crystal	space group	system	method	remark	work function φ [eV]	experimental value
ordered Zr₀.₂₅Ti₀.₇₅	P6₃/mmc	(0001) slab, 7.0 Å thick	rev-vdW-DF2	-	4.6	-
ordered PtGe₀.₅Si₀.₅	Pmn2₁	(100) slab, 3.7 Å thick	GGA-PBE	-	4.8	-
CoNiSi2	-	(010) film, about 12 Å thick (on the ordered crystal's own axes), with Pt for the outermost Co	PW91	-	4.4	-
RuAl2	I4/mmm	(110) surface, 4.4 Å film	SCAN	-	4.6	-
CuZnSe₂	R3m	(112̄0) slab, 5.8 Å thick	GGA-PBEsol	-	5.7	-
Nb₂C	-	thin (100)-oriented layer, ~11 Å thick, outermost Nb replaced by Ta	GGA-PBEsol	-	3.8	-
eta-AuSn₄	Ccce	(001) slab, 13.1 Å thick	GGA-PBEsol	-	4.2	-
BiTeCl	P6₃mc	two-dimensional structure, 4 ML	PBE+D3(BJ)	doubtful	3.9	BiTeCl (P63mc): work function 4.5 eV ((001) face, 300 K, secondary photoelectron cutoff)